Simulation summary

When AlGa$_2$N$_3$ in P3m1 (-0.5% biaxial strain in the (0001) plane) is calculated with DFT-PBEsol, the out-of-plane strain normal to (0001) is 0.252 %.
We ran DFT-PBE on aluminum vanadate in I-4m2 and found that its atomic volume is 10.4 Å^3/atom.
We ran Stillinger-Weber (force field) on Cd$_2$SSe in P3m1 and found that its atomic volume is 26.2 Å^3/atom.
When Co$_3$LuB$_2$ in P6/mmm is calculated with DFT-PBEsol, the D$_{calc}$ is 10.05 g/cc, the mean nearest-neighbor separation is 2.181 Å, the unit-cell parameter a is 4.894 Å, the c-axis lattice parameter is 2.975 Å and the average distance from the Lu site to its 20 nearest neighbors is 2.863 Å. Measurements on it find a = 4.959, c = 3.035 Å (diffraction).
We ran MACE-MPA-0 (machine-learned potential) on BaCaPb2O6 in P4/mmm and found that its atomic volume is 15.8 Å^3/atom.
We ran PET-MAD-S 1.6 (machine-learned potential) on Zn$_5$Hg$_3$Se$_8$ in Pm (+2% biaxial strain in the (001) plane, other dimensions held) and found that its strain energy per atom is 7.399 meV per atom and its ⟨σ$_∥$⟩ (tension positive) is 2.260 GPa.
When Ga$_7$Sb$_4$As$_3$ in R3m is calculated with DFT-PBE, the atomic volume is 27.4 Å^3/atom.
We ran PET-OMat-S (machine-learned potential) on AlGaInN$_3$ in Imm2 and found that its Hill shear modulus is 88.43 GPa, its modulus of elasticity (Hill average) is 223.1 GPa, its VRH Poisson's ratio is 0.262, its estimated Vickers hardness (empirical correlation) is 13.35 GPa, its longitudinal wave speed c$_L$ in a polycrystal is 7.031 km s⁻¹ and its transverse acoustic velocity v$_T$ in polycrystalline form is 3.995 km s⁻¹.
When IrSrBaO$_4$ in I4mm (+2.4% biaxial strain in the (001) plane, other dimensions held) is calculated with DFT-PBEsol, the near-Fermi-level density of states (DOS, window half-width ≈ 0.2 eV) is 0.579 states/eV per atom, the strain energy per atom is 17.52 meV per atom and the ⟨σ$_∥$⟩ (tension positive) is 7.662 GPa.
We ran DFT-PBE on AlSc$_2$N$_3$ in P-3m1 and found that its Hill shear modulus is 143.9 GPa, its modulus of elasticity (Hill average) is 351.9 GPa, its elastic stiffness coefficient c$_{11}$ is 423.8 GPa, its elastic stiffness coefficient c$_{12}$ is 120.3 GPa and its elastic stiffness coefficient c$_{13}$ is 87.40 GPa.
When a 2D sheet of NbWTe4 (biaxially strained in plane by +2%) is calculated with DFT-r2SCAN (remark: doubtful: the average over energy may be far from the value at the Fermi level itself, and can even change the other way), the near-Fermi-level density of states (DOS, window half-width ≈ 0.2 eV) is 0.575 states/eV per atom.
When Pt$_4$MoW$_6$Nb in Pm is calculated with DFT-PBEsol, the unit-cell parameter a is 4.740 Å, the b lattice parameter is 4.476 Å, the c-axis lattice parameter is 8.805 Å, the D$_{calc}$ is 18.42 g/cc, the mean nearest-neighbor separation is 2.677 Å and the β angle of the conventional unit cell is 90.23 deg.
When Cs2TiPAs in Immm is calculated with DFT-PBE, the formation energy is -0.27 eV atom⁻¹.
We ran PET-OMAD-S (machine-learned potential) on InSc$_7$N$_8$ in P2/m and found that its atomic volume is 11.3 Å^3/atom.
When rocksalt potassium fluoride (+1.2% biaxial strain in the (111) plane) is calculated with DFT-PBE, the direction-averaged optical dielectric constant is 1.947, the long-wavelength index of refraction (isotropic average) is 1.395, the optical birefringence (extraordinary minus ordinary) is -0.004 and the lowest optical phonon frequency at Γ (imaginary shown as negative) is 161.2 cm-1. In the lab, unstrained KF (Fm-3m) shows an electronic permittivity of 1.85 (square of refractive index) and a refractive index of 1.363 (at 589 nm).
When In2GeSiO7 in Cm (+1.5% biaxial strain in the (001) plane) is calculated with GW (G0W0@PBE), the calculated smallest direct gap is 4.184 eV.
We ran DFT (LDA) on Ga$_2$InPAs$_2$ in P3m1 (+2% uniaxial strain along [11-20]) and found that its strain energy per atom is 2.686 meV per atom and its stress along the uniaxial loading direction (positive for tension) is 1.862 GPa.
When ZnCdS$_2$ in P3m1 (+1.5% uniaxial strain along [1-100]) is calculated with WC, the directionally averaged hole effective mass (harmonic mean) is 0.365 m_0.
We ran DFT-PBE on thortveitite-type calcium pyroarsenate and found that its atomic volume is 15.1 Å^3/atom.
When Zn$_2$HgSe$_3$ in Immm is calculated with PET-OMAD-S (machine-learned potential), the atomic volume is 19.9 Å^3/atom.
When Ta$_2$ZrC$_3$ in P-3m1 is calculated with DFT-PBEsol, the near-Fermi-level density of states (DOS, window half-width ≈ 0.2 eV) is 0.285 states/eV per atom, the directionally averaged bare plasma frequency is 6.296 eV, the bare in-plane plasma frequency ω$_p$,ab is 6.259 eV, the Drude plasma energy ħω_p along the c axis is 6.371 eV, the mean ρ$_0$ × λ over crystal directions is 9.954 10⁻¹⁶ Ω m² and the (ρλ)_ab is 10.07 10⁻¹⁶ Ω m².
We ran DFT-PBEsol on Al$_4$P$_3$As in Amm2 and found that its atomic volume is 21.0 Å^3/atom.
When zincblende aluminum phosphide (+2.25% biaxial strain in the (001) plane, other dimensions held) is calculated with RPBE, the lowest optical phonon frequency at Γ (imaginary shown as negative) is 397.3 cm-1, the direction-averaged optical dielectric constant is 8.118, the long-wavelength index of refraction (isotropic average) is 2.849 and the optical birefringence (extraordinary minus ordinary) is -0.021. In the lab, unstrained AlP (cubic, F-43m) shows an electronic permittivity of 7.4. In the lab, unstrained AlP (zincblende, F-43m) shows a refractive index of 3.1.
When rhombohedral perovskite AlBiO$_3$ is calculated with DFT-PBE, the atomic volume is 11.4 Å^3/atom.